DFT results

TiRh5 (Cmmm) was studied in r2SCAN meta-GGA, where its V/N equals 14 Å³/atom.
Within HSE06 hybrid DFT, CuAu-ordered Ga2AsP (P-4m2) is found to have a V/N of 22 Å³/atom.
Li₃Ca₂SbO₆ (C2/m, No. 12) was studied in HSE06 hybrid DFT, where its V/N equals 12 Å³/atom.
ordered InSb₀.₇₅P₀.₂₅ (Pmm2, No. 25) was studied in r2SCAN+rVV10, where its V/N equals 32 Å³/atom.
Co₇Pt₆ (R3̄m, No. 166) was studied in r2SCAN meta-GGA, where its V/N equals 13 Å³/atom.
Hf5Si3 (P63/mcm) was studied in DFT (PBEsol), where its V/N equals 18 Å³/atom.
In the lab, Ba5Si8O21 (C2/c) shows a volume of 15.52 Å³/atom (diffraction). Within r2SCAN meta-GGA, Ba5Si8O21 (C2/c) is found to have a V/N of 16 Å³/atom.
BiGa₇Si₈O₂₈ (P1, No. 1) was studied in r2SCAN meta-GGA, where its V/N equals 11 Å³/atom.
Within r2SCAN meta-GGA, Sc₂Zr₃N₄ (R3̄m, No. 166) (spin polarization neglected) is found to have a V/N of 13 Å³/atom.
In experiments on ZrPdSn (F-43m), the volume is 21.05 Å³/atom (diffraction). Within r2SCAN meta-GGA, ZrPdSn (Pnma, No. 62) is found to have a V/N of 20 Å³/atom.
Within r2SCAN meta-GGA, Ba₂BiNbO₆ (R3̄, No. 148) is found to have a V/N of 16 Å³/atom.
Within r2SCAN meta-GGA, Hf₃AuC₂ (P6₃/mmc, No. 194) is found to have a V/N of 15 Å³/atom.